First-principles data

ordered Ga0.6Al0.4As(100) surface in No. 44, 6.1 Å thick / SCAN (remark: doubtful: it includes the strain energy of another functional's geometry) / specific surface energy: 0.83 J m-2
PtPdGeSi(100) surface in No. 31, 7.2 Å thick / r²SCAN / ⟨dNN⟩: 2.401 Å / slab thickness d between the centres of the outermost atoms: 5.497 Å / shortest interatomic contact: 2.327 Å
Hf2Ta3NbC6 in No. 6, B dopant on a C site (site 2 of 6), 1/12 substitution / r²SCAN / substitution energy E_sub: 0.57 eV
NbWS2Se2 in No. 187, neutral missing S atom, 24-atom simulation cell, with respect to the elemental phases / optB88-vdW (remark: doubtful: it includes the strain energy of another functional's geometry) / defect formation enthalpy ΔHf: 3.75 eV
ordered W0.5Mo0.5(100) surface in No. 12, 4.4 Å thick / PBEsol / work function Φ: 4.55 eV
CdI2-type PtSe2, neutral missing Pt atom, 27-atom supercell at -2% (0001) epitaxial strain / PBE+D3(BJ) / average DOS within approximately ±0.4 eV of the Fermi level: 0.294 states/eV per atom
Cu2AsBr(11-20) surface in No. 156, 3.5 Å thick / RPBE (remark: doubtful) / work function Φ: 4.18 eV
TaNbAsP(010) surface in No. 44, 3.4 Å thick / PBE / ⟨dNN⟩: 2.458 Å / slab thickness d between the centres of the outermost atoms: 4.870 Å / shortest interatomic contact: 2.422 Å
ordered GaP0.4As0.6 in No. 160, Sb dopant on an As site (site 2 of 3), 1/12 substitution / SevenNet-0 (machine-learned potential) / substitution energy E_sub: 0.61 eV
rock-salt PbSe in No. 225 / PBE / GH: 26.50 GPa / aggregate Young's modulus Y (VRH): 66.79 GPa / single-crystal elastic constant C11: 112.6 GPa / single-crystal elastic constant C12: 13.28 GPa / single-crystal elastic constant C44: 16.92 GPa / Poisson's ratio (Voigt–Reuss–Hill average): 0.260; vs expt.: shear modulus = 25.3 GPa (300 K, ultrasonic pulse-echo), Young's modulus = 66.9 GPa (clausthalite), C11 = 123.7 GPa (rock salt, 298 K), C12 = 19 GPa (300 K), C44 = 15.9 GPa (300 K), Poisson's ratio = 0.29 (rock salt, ultrasonic sound velocity)
diamond-cubic Ge in No. 227 / GFN1-xTB (tight binding) / volume: 24.4 Å³/atom; vs expt.: volume = 22.64 Å³/atom (298 K, diffraction)
InGaAlAs3 in No. 156 / PBE (remark: doubtful) / GH: 30.51 GPa / aggregate Young's modulus Y (VRH): 77.35 GPa / single-crystal elastic constant C11: 100.0 GPa / single-crystal elastic constant C12: 40.41 GPa / single-crystal elastic constant C13: 26.54 GPa / single-crystal elastic constant C33: 112.0 GPa